Simulation summary

PET-MAD-S 1.6 (machine-learned potential) predicts that ordered In0.6Al0.4As0.8P0.2 in P1 has an atomic volume of 25 A^3/atom.
MACE-MPA-0 (machine-learned potential) gives Al3Ag2 in P-3m1 an atomic volume of 18 A^3/atom.
PET-OMAD-S (machine-learned potential) predicts that In3Al2As5 in Imm2 has an atomic volume of 26 A^3/atom.
PET-OMAD-S+D3(BJ) (machine-learned potential) gives MoW2Si6 in C222 an atomic volume of 13 A^3/atom.
PBEsol gives Zr3GeO8 in I-42m an atomic volume of 11 A^3/atom. In experiments on Zr3GeO8 (I-42m), the volume is 10.91 Å³/atom (diffraction).
Stillinger-Weber (force field) gives β-HgS in F-43m an atomic volume of 25 A^3/atom. In experiments on it, the volume is 25.05 Å³/atom (diffraction).
PBEsol predicts that AuAg3Na4Te2Se2 in Fmm2 has an atomic volume of 23 A^3/atom.
PET-MAD-S 1.6+D3(BJ) (machine-learned potential) predicts that In3P2As in Imm2 has an atomic volume of 26 A^3/atom.
LDA gives Na3Li3Cl4Br2 in C2/m an atomic volume of 19 A^3/atom.
MACE-MPA-0 (machine-learned potential) gives CoTa2 in I4/mcm an atomic volume of 16 A^3/atom. In experiments on CoTa2 (I4/mcm), the volume is 15.49 Å³/atom (diffraction).
PBE+D3(BJ) gives BiSbSeTe2 in R3m an atomic volume of 31 A^3/atom.
PET-OMat-S (machine-learned potential) gives Hf3Ti in Imm2 an atomic volume of 21 A^3/atom.
PBE+D3(BJ) predicts that CuSnO2 in P4mm has an atomic volume of 15 A^3/atom.
PET-MAD-S 1.6 (machine-learned potential) predicts that chalcopyrite SnBeP2 has an atomic volume of 20 A^3/atom.
MEAM (force field) gives Ni2CoFe3 in C2/m (remark: doubtful: it relaxed to a cell whose proportions differ from the given one's by over 8%) an atomic volume of 12 A^3/atom.
PET-OMat-S (machine-learned potential) predicts that CaWO4 in I41/a has an atomic volume of 14 A^3/atom. When it is measured, the volume is 13.03 Å³/atom (diffraction).
PBE predicts that ordered GaP0.25As0.5Sb0.25 in Pm has an atomic volume of 25 A^3/atom.
MACE-MPA-0+D3(BJ) (machine-learned potential) predicts that InScO3 in P3m1 has an atomic volume of 12 A^3/atom.
r2SCAN gives Sr2ZrTiO6 in Fm-3m an atomic volume of 13 A^3/atom.
r2SCAN gives half-Heusler PtYSb an atomic volume of 24 A^3/atom. Experiment gives it a volume of 23.05 Å³/atom (diffraction).
PBE gives ordered Na2Si0.5Ge0.5O3 in Cm an atomic volume of 14 A^3/atom.
PBE predicts that Ir2Co3 in Immm has an atomic volume of 12 A^3/atom.
PET-OMAD-S (machine-learned potential) predicts that rutile WO2 has an atomic volume of 11 A^3/atom. In experiments on WO2 (P21/c), the volume is 11.09 Å³/atom (diffraction).
PET-OMat-S (machine-learned potential) gives ordered LiSe0.5S0.5 in P6_3mc an atomic volume of 18 A^3/atom.
r2SCAN+D4 gives ordered AgBiSe1.75S0.25 in R3m an atomic volume of 24 A^3/atom.
PBE gives WTaO4 in Cmmm an atomic volume of 12 A^3/atom.
PBEsol predicts that ThYP4 in Pmn2_1 has an atomic volume of 20 A^3/atom.
r2SCAN gives ordered PbSe0.5Te0.5 in P-1 an atomic volume of 32 A^3/atom.
PBEsol gives SnPI in Cm an atomic volume of 30 A^3/atom.
r2SCAN gives zinc-blende AlSb an atomic volume of 30 A^3/atom. Measurements on AlSb (F-43m) find a volume of 28.86 Å³/atom (diffraction).
SevenNet-0 (machine-learned potential) gives Heusler Co2VSi an atomic volume of 11 A^3/atom.
SevenNet-0 (machine-learned potential) predicts that TiRu2Nb in Fm-3m has an atomic volume of 15 A^3/atom.